PBE+D3(BJ) gives Ru2Br3I3 [Amm2, No. 38] an a-axis lattice constant of 5.976 Å, a b lattice parameter of 11.48 Å, a unit-cell parameter c of 6.669 Å, a ρ of 5.972 g/cc, an average nearest-neighbor distance of 2.579 Å and a distance from ruthenium to the closest atom in its first coordination shell of 2.538 Å.
PBEsol gives HfTi3 [Imm2, No. 44] an a-axis lattice constant of 2.991 Å, a b lattice parameter of 9.393 Å, a unit-cell parameter c of 5.129 Å, a ρ of 7.424 g/cc, an average nearest-neighbor distance of 2.886 Å and a distance from titanium to the closest atom in its first coordination shell of 2.879 Å.
PBE gives Ag2GaAlO4 [P2/m, No. 10] (under an applied pressure of 7.5 GPa) an a-axis lattice constant of 5.072 Å, a b lattice parameter of 2.920 Å, a unit-cell parameter c of 6.376 Å, a ρ of 6.863 g/cc, an average nearest-neighbor distance of 1.968 Å and a mean distance d_avg of the 2 nearest atoms from the Ag site of 2.089 Å.
r2SCAN predicts that HfZrN2 [P-6m2, No. 187] (-2% [0001] uniaxial strain) has an a-axis lattice constant of 3.171 Å, a unit-cell parameter c of 21.38 Å, a ρ of 10.62 g/cc, an average nearest-neighbor distance of 2.260 Å, a distance from nitrogen to the closest atom in its first coordination shell of 2.248 Å and a longest N bond length in the first coordination shell of 2.284 Å.
PBEsol gives TaNbP2 [P-6m2] (+2.25% biaxial strain in the (0001) plane) an a-axis lattice constant of 3.363 Å, a unit-cell parameter c of 6.534 Å, a ρ of 8.715 g/cc, an average nearest-neighbor distance of 2.536 Å, a distance from niobium to the closest atom in its first coordination shell of 2.536 Å and a longest Nb bond length in the first coordination shell of 2.536 Å.
PBE gives InGa7P5As3 [Cm, No. 8] (+2% [010] uniaxial strain) an a-axis lattice constant of 26.11 Å, a b lattice parameter of 4.075 Å, a unit-cell parameter c of 6.885 Å, a ρ of 4.470 g/cc, an average nearest-neighbor distance of 2.416 Å and a distance from arsenic to the closest atom in its first coordination shell of 2.476 Å.
PBE+U predicts that Rb2CoC2O6 [Fdd2, No. 43] has an a-axis lattice constant of 12.17 Å, a b lattice parameter of 17.94 Å and a unit-cell parameter c of 6.745 Å.
PBE gives Ru2IrCuAl4 [Pmmm] an a-axis lattice constant of 3.046 Å, a b lattice parameter of 4.210 Å, a unit-cell parameter c of 8.442 Å, a ρ of 8.680 g/cc, an average nearest-neighbor distance of 2.575 Å and a distance from copper to the closest atom in its first coordination shell of 2.598 Å.
PBE predicts that CoNi3Sn4 [R3, No. 146] has an a-axis lattice constant of 7.164 Å, a unit-cell parameter c of 8.809 Å, a ρ of 9.031 g/cc and an average nearest-neighbor distance of 2.649 Å.
PBE+U predicts that Tl5VO5 [C2/m, No. 12] has an a-axis lattice constant of 13.88 Å, a b lattice parameter of 3.823 Å, a unit-cell parameter c of 8.861 Å and an interaxial angle β in the conventional cell of 111.9 °.
LDA predicts that Hg2SnSe4 [I-4, No. 82] ((001) in-plane biaxial strain of -3%) has an a-axis lattice constant of 5.556 Å, a unit-cell parameter c of 11.82 Å, a ρ of 7.604 g/cc, an average nearest-neighbor distance of 2.572 Å, a distance from selenium to the closest atom in its first coordination shell of 2.546 Å and a longest Se bond length in the first coordination shell of 2.641 Å. As measured, unstrained Hg2SnSe4 (thiogallate (defect chalcopyrite), I-4) has a density of 7.13 g/cm³ (calculated from lattice parameters, X-ray). As measured, unstrained Hg2SnSe4 (I-4) has a = 5.779, c = 11.558 Å.
PBE predicts that wurtzite ZnS [P63mc] (+1.2% biaxial strain in the (0001) plane) has an a-axis lattice constant of 3.893 Å, a unit-cell parameter c of 6.265 Å, a ρ of 3.937 g/cc, an average nearest-neighbor distance of 2.366 Å, a distance from zinc to the closest atom in its first coordination shell of 2.366 Å and a longest Zn bond length in the first coordination shell of 2.374 Å. Measurements on unstrained ZnS (hexagonal, P63mc) find a = 3.82, c = 6.26 Å. Measurements on unstrained ZnS (wurtzite 2H, P63mc) find a density of 4.09 g/cm³ (X-ray density).
PBE gives ScNi6AsP3 [P-6m2, No. 187] (+1.2% [0001] uniaxial strain) an a-axis lattice constant of 6.681 Å, a unit-cell parameter c of 3.594 Å, a ρ of 6.753 g/cc, an average nearest-neighbor distance of 2.323 Å, a distance from nickel to the closest atom in its first coordination shell of 2.195 Å and a longest Ni bond length in the first coordination shell of 2.777 Å.
PBE predicts that LiGaAsCl [I212121, No. 24] ((010) in-plane biaxial strain of -2%) has an a-axis lattice constant of 5.841 Å, a b lattice parameter of 6.109 Å, a unit-cell parameter c of 10.32 Å, a ρ of 3.373 g/cc, an average nearest-neighbor distance of 2.417 Å and a distance from gallium to the closest atom in its first coordination shell of 2.388 Å.
PBEsol gives InGa2Al2P5 [R3m] (+3% biaxial strain in the (11-20) plane) an a-axis lattice constant of 3.986 Å, a unit-cell parameter c of 49.52 Å, a ρ of 3.467 g/cc, an average nearest-neighbor distance of 2.411 Å, a distance from phosphorus to the closest atom in its first coordination shell of 2.399 Å and a longest P bond length in the first coordination shell of 2.595 Å.
PBEsol gives HfTaN2 [P-6m2] an a-axis lattice constant of 3.015 Å, a unit-cell parameter c of 5.511 Å, a ρ of 14.82 g/cc, an average nearest-neighbor distance of 2.207 Å, a distance from hafnium to the closest atom in its first coordination shell of 2.248 Å and a longest Hf bond length in the first coordination shell of 2.248 Å.
PBEsol predicts that PbSnNb2O6 [P4/mmm, No. 123] has an a-axis lattice constant of 4.031 Å, a unit-cell parameter c of 8.050 Å, a ρ of 7.714 g/cc and an average nearest-neighbor distance of 2.179 Å.
PBE predicts that Nb3Co2Ga [Fd-3m] has an a-axis lattice constant of 11.29 Å.
rVV10 predicts that Pt2Si3C3Sn2 [P3m1, No. 156] ((11-20) in-plane biaxial strain of -2.4%) has an a-axis lattice constant of 3.222 Å, a unit-cell parameter c of 16.40 Å, a ρ of 8.240 g/cc, an average nearest-neighbor distance of 2.072 Å, a distance from tin to the closest atom in its first coordination shell of 2.130 Å and a longest Sn bond length in the first coordination shell of 2.213 Å.
rev-vdW-DF2 gives Zn3GeO4 [Cm, No. 8] an a-axis lattice constant of 5.614 Å, a b lattice parameter of 5.474 Å, a unit-cell parameter c of 6.988 Å, a ρ of 5.274 g/cc, an average nearest-neighbor distance of 1.943 Å and an interaxial angle β in the conventional cell of 102.7 °.
PBE predicts that MgZn3O4 [P3m1] (+0.5% biaxial strain in the (0001) plane) has an a-axis lattice constant of 3.309 Å, a unit-cell parameter c of 10.47 Å, a ρ of 4.758 g/cc, an average nearest-neighbor distance of 2.003 Å, a distance from magnesium to the closest atom in its first coordination shell of 1.990 Å and a longest Mg bond length in the first coordination shell of 2.002 Å.
PBE predicts that InAlO3 [R32, No. 155] has an a-axis lattice constant of 5.238 Å, a unit-cell parameter c of 13.76 Å, a ρ of 5.784 g/cc and an average nearest-neighbor distance of 1.991 Å.
rev-vdW-DF2 gives ReSSe [P63mc, No. 186] (under an applied pressure of 2 GPa) an a-axis lattice constant of 3.133 Å, a unit-cell parameter c of 12.60 Å, a ρ of 9.217 g/cc, an average nearest-neighbor distance of 2.438 Å, a distance from sulfur to the closest atom in its first coordination shell of 2.369 Å and a longest S bond length in the first coordination shell of 2.369 Å.
PBEsol gives Ga4P2AsSb [I-4, No. 82] an a-axis lattice constant of 5.663 Å, a unit-cell parameter c of 11.27 Å, a ρ of 4.938 g/cc, an average nearest-neighbor distance of 2.406 Å, a distance from arsenic to the closest atom in its first coordination shell of 2.471 Å and a longest As bond length in the first coordination shell of 2.471 Å.
PBE predicts that zinc-blende ZnSe [F-43m] (+2% biaxial strain in the (111) plane) has an a-axis lattice constant of 5.791 Å, a ρ of 4.939 g/cc, an average nearest-neighbor distance of 2.486 Å, a distance from selenium to the closest atom in its first coordination shell of 2.486 Å, a longest Se bond length in the first coordination shell of 2.515 Å and a lattice strain perpendicular to the (111) planes of -1.179 %. Experimentally, unstrained ZnSe (F-43m) has a density of 5.266 g/cm³. Experimentally, unstrained ZnSe (zincblende, F-43m) has a = 5.67 Å (300 K).
PBEsol gives Sn2Ge5Si [I-42m, No. 121] ((001) in-plane biaxial strain of +2%) an a-axis lattice constant of 5.968 Å, a unit-cell parameter c of 11.58 Å, a ρ of 5.064 g/cc, an average nearest-neighbor distance of 2.511 Å, a distance from silicon to the closest atom in its first coordination shell of 2.461 Å and a longest Si bond length in the first coordination shell of 2.462 Å.
PBE predicts that SnGe7Si2 [R3m, No. 160] has an a-axis lattice constant of 4.090 Å, a unit-cell parameter c of 50.25 Å, a ρ of 4.677 g/cc, an average nearest-neighbor distance of 2.485 Å, a distance from silicon to the closest atom in its first coordination shell of 2.433 Å and a longest Si bond length in the first coordination shell of 2.628 Å.
PBEsol gives ZrWO5 [Pmn21, No. 31] ((010) in-plane biaxial strain of +3.6%) an a-axis lattice constant of 3.977 Å and a unit-cell parameter c of 13.87 Å.
PBEsol predicts that KLaTi2O6 [Amm2, No. 38] has an a-axis lattice constant of 7.803 Å, a b lattice parameter of 5.498 Å, a unit-cell parameter c of 5.499 Å, a ρ of 5.206 g/cc, an average nearest-neighbor distance of 2.081 Å and a distance from potassium to the closest atom in its first coordination shell of 2.737 Å.
PBE gives gamma-ZrH (under an applied pressure of 12 GPa) an a-axis lattice constant of 3.119 Å, a unit-cell parameter c of 4.928 Å, a ρ of 6.390 g/cc, an average nearest-neighbor distance of 1.987 Å, a distance from zirconium to the closest atom in its first coordination shell of 1.987 Å and a longest Zr bond length in the first coordination shell of 1.987 Å. Measurements on ZrH (P42/mmc) at ambient pressure find a = 3.243, c = 4.948 Å (diffraction).
r2SCAN predicts that HfTi2V3N6 [C2/m, No. 12] (+2% [001] uniaxial strain) has an a-axis lattice constant of 9.813 Å, a b lattice parameter of 2.988 Å, a unit-cell parameter c of 8.659 Å, a ρ of 7.383 g/cc, an average nearest-neighbor distance of 2.075 Å and a distance from titanium to the closest atom in its first coordination shell of 2.091 Å.
PBEsol gives GeSi2 [C2/m, No. 12] ((001) in-plane biaxial strain of +3%) an a-axis lattice constant of 13.31 Å, a b lattice parameter of 4.025 Å, a unit-cell parameter c of 5.428 Å, a ρ of 3.263 g/cc, an average nearest-neighbor distance of 2.396 Å and a distance from germanium to the closest atom in its first coordination shell of 2.425 Å.